Calculated properties

crystal	space group	system	functional	remark	result	experiment
Sr$_{2}$Sc$_{3}$InO$_{8}$	Cm, No. 8	+0.75% isotropic strain within the (100) plane	DFT (r2SCAN)	-	lowest zone-center optical phonon frequency (negative if imaginary) 82.12 cm⁻¹	-
Ag2Al2SSe3	C2	-	TASK	-	m$_{e}$* 0.22 mₑ	-
Ba2Sr2AsSbCl2	P2/m	-	hybrid DFT (HSE06)	-	average distance from the Cl site to its 6 nearest neighbors 3.421 Å	-
Nb$_{2}$WAu$_{2}$	I4/mmm, No. 139	-	MACE-MPA-0 (machine-learned potential)	without LO-TO splitting	highest phonon wavenumber at q = 0 (without LO–TO splitting) 171 cm⁻¹	-
LiSc$_{2}$In	Cmcm, No. 63	-	PET-OMAD-S (machine-learned potential)	-	bulk elastic modulus 54 GPa	-
IrGa$_{2}$	Immm, No. 71	-	DFT (LDA)	-	formation energy -0.37 eV atom⁻¹	-
Nb$_{2}$BC	Amm2, No. 38	lattice parameters set to V$_{2}$BC values	r2SCAN+rVV10	-	mean density of states in a window of roughly ±0.2 eV centred on E$_{F}$ 0.288 states/eV per atom; mean Fermi velocity ⟨v$_{F}$⟩ 7.833 10⁵ m/s	-
InAsSb$_{2}$Se$_{2}$Te$_{4}$	Pm, No. 6	-	rVV10	without LO-TO splitting	highest phonon wavenumber at q = 0 (without LO–TO splitting) 171 cm⁻¹	-
Sc$_{2}$HfAlC	P4/mmm, No. 123	-	DFT (r2SCAN)	-	atomic volume 17.9 Å³ per atom	-
Ta$_{2}$W$_{2}$Cu	I4/mmm, No. 139	-	hybrid DFT (HSE06)	-	atomic volume 16.0 Å³ per atom	-
Sr4Zn	Pm-3m	on the lattice of Sr4Ag	DFT (PBEsol)	-	intrinsic resistivity at 300 K 96.0 μΩ-cm	-
Sn3O4	P21/c	-	rVV10	without LO-TO splitting	highest phonon wavenumber at q = 0 (without LO–TO splitting) 654 cm⁻¹	Sn3O4 (monoclinic, P21/c): highest zone-centre phonon 700 cm⁻¹ (film, 295 K, Raman)
Rb2BeO2	Ibam	-	DFT (r2SCAN)	-	ε(0) 9.0	-
Ra$_{2}$AsI	R$\bar{3}$m, No. 166	-	hybrid DFT (HSE06)	-	calculated E$_{gap}$ 1.92 eV	-
rock-salt ScP	Fm$\bar{3}$m, No. 225	-	DFT (r2SCAN)	without LO-TO splitting	highest phonon wavenumber at q = 0 (without LO–TO splitting) 301 cm⁻¹	-
Mg$_{4}$Pt$_{3}$AuGa$_{2}$	C2, No. 5	-	DFT (r2SCAN)	-	atomic volume 17.7 Å³ per atom	-
ZrTa$_{2}$Al$_{4}$	I4/mmm, No. 139	-	hybrid DFT (HSE06)	-	calculated E$_{gap}$ 0.00 eV	-
NaSe	Cmce	-	DFT (r2SCAN)	doubtful: it relaxed to a cell whose proportions differ from the given one's by over 8%; without LO-TO splitting	highest phonon wavenumber at q = 0 (without LO–TO splitting) 248 cm⁻¹	-
Ca$_{4}$CoCuAg$_{2}$N$_{2}$	I4/mmm, No. 139	-	DFT (PBEsol)	-	magnetic moment per atom 0.11 μB/atom	-
Sn3PbO8	Pm	-	DFT (PBEsol)	-	atomic volume 12.1 Å³ per atom	-
GeSi$_{6}$C	R3m, No. 160	-	MS1	-	mean density of states in a window of roughly ±0.2 eV centred on E$_{F}$ 0.032 states/eV per atom	-
HfMoSn$_{2}$S$_{8}$	C2/m, No. 12	P = 2 GPa	DFT (r2SCAN)	-	mean density of states in a window of roughly ±0.4 eV centred on E$_{F}$ 0.432 states/eV per atom	-
CuAl	Amm2, No. 38	-	hybrid DFT (HSE06)	-	mean density of states in a window of roughly ±0.2 eV centred on E$_{F}$ 0.195 states/eV per atom	-
ordered MnS$_{0.25}$Se$_{0.75}$	Cm, No. 8	-	r2SCAN+rVV10	not the ground state	calculated E$_{gap}$ 0.74 eV	-